## scheelite-type BaMoO₄ (I4₁/a)
revTPSS results
heat of formation: -2.51 eV per atom
experimental value: formation enthalpy = -370 kcal/mol (298 K)

## zinc-blende InP (F4̄3m), structure from r2SCAN with the rVV10 vdW correction
RPA results
heat of formation: -0.31 eV per atom
experimental value: formation enthalpy = -0.46 eV/atom (298 K)

## hexagonal Lu₅Si₃ (P6₃/mcm)
HSE06 results
heat of formation: -0.76 eV per atom

## cubic Tl₂Cd₂(SO₄)₃
revPBE results
heat of formation: -1.20 eV per atom

## chalcopyrite CuAlS₂ (I4̄2d)
r2SCAN0 results
heat of formation: -1.10 eV per atom

## antifluorite Mg₂Si
r2SCAN results
heat of formation: -0.20 eV per atom
experimental value: formation enthalpy = -67 kJ/mol

## CsGdHgSe3 (Cmcm)
rev-vdW-DF2 results
heat of formation: -1.27 eV per atom

## orthorhombic Ca₁₀Ge₁₆B₆O₅₁ (Pba2)
r2SCANh results
heat of formation: -2.45 eV per atom

## lead hexaferrite (PbFe₁₂O₁₉)
BLYP results
heat of formation: -1.36 eV per atom

## double perovskite Ba₂EuSbO₆
r2SCAN+D3 results
heat of formation: -2.80 eV per atom

## orthorhombic LaScO₃
r2SCAN+D4 results
heat of formation: -3.90 eV per atom

## tetragonal Cd₃P₂
BEEF-vdW results
heat of formation: -0.06 eV per atom
experimental value: formation enthalpy = -24 kcal/mol, or -0.208 eV/atom

## Cu3Au-type HfRh₃
HSE06, corrected for spin-orbit coupling results
heat of formation: -0.92 eV per atom

## triclinic TlInP₂Se₆ (P1̄)
HSE06, corrected for spin-orbit coupling results
remark: it relaxed far from the starting structure
heat of formation: -0.34 eV per atom

## 2-MnP₄ (P1̄)
rev-vdW-DF2 results
heat of formation: -0.42 eV per atom

## orthorhombic Pd₂Ga (Pnma)
OFR2 results
heat of formation: -0.63 eV per atom
experimental value: formation enthalpy = -193 kJ/mol (give or take 0.021, by high-temperature direct synthesis calorimetry)

## cubic MnGa₄ (Im3̄m)
RPBE results
heat of formation: -0.17 eV per atom

## alpha-CsPbCl₃
r2SCAN results
heat of formation: -1.76 eV per atom

## orthorhombic BaZnOS (Cmcm)
revPBE results
heat of formation: -1.70 eV per atom

## cubic perovskite BaZrO₃
PET-MAD (a learned potential that was trained on r2SCAN), at its own relaxed structure and not DFT's results
heat of formation: -3.61 eV per atom
experimental value: formation enthalpy = -1779 kJ/mol (cubic perovskite, powder, 298.15 K, bomb calorimetry)

## HgIn2Se4 (I-4)
RPBE results
heat of formation: -0.41 eV per atom

## orthorhombic CaMgSi (Pnma)
optB88-vdW results
heat of formation: -0.52 eV per atom

## orthorhombic CsCu₂I₃ (Cmcm)
HSE06, corrected for spin-orbit coupling results
heat of formation: -0.82 eV per atom

## CsNbB2O6 (Pmn21)
LAK results
heat of formation: -2.74 eV per atom

## tetragonal RhSn₂ (I4/mcm)
PET-MAD (a learned potential that was trained on r2SCAN), at its own relaxed structure and not DFT's results
heat of formation: -0.35 eV per atom

## Ag8GeS6 (Pna21)
MS2 results
remark: it relaxed far from the starting structure
heat of formation: -0.10 eV per atom
experimental value: formation enthalpy = -287.9 kJ/mol (powder, 298 K, EMF with Ag4RbI5 solid electrolyte)

## orthorhombic ZnGeN₂ (Pna2₁)
PBE results
heat of formation: -0.16 eV per atom

## orthorhombic KV₄O₁₀ (Cmcm)
PBE+D3 results
heat of formation: -2.33 eV per atom

## kagome Fe₃Sn₂
r2SCAN, corrected for spin-orbit coupling results
heat of formation: 0.07 eV per atom

## AlB2-type NbB₂
r2SCAN results
heat of formation: -0.76 eV per atom
experimental value: formation enthalpy = -0.625 eV/atom (298 K, direct synthesis calorimetry)

## B2 RhAl (Pm-3m)
OFR2 results
heat of formation: -1.07 eV per atom
experimental value: formation enthalpy = -212.7 kJ/mol (powder, direct synthesis calorimetry)

## defect chalcopyrite ZnIn₂Te₄
HSE06 results
heat of formation: -0.52 eV per atom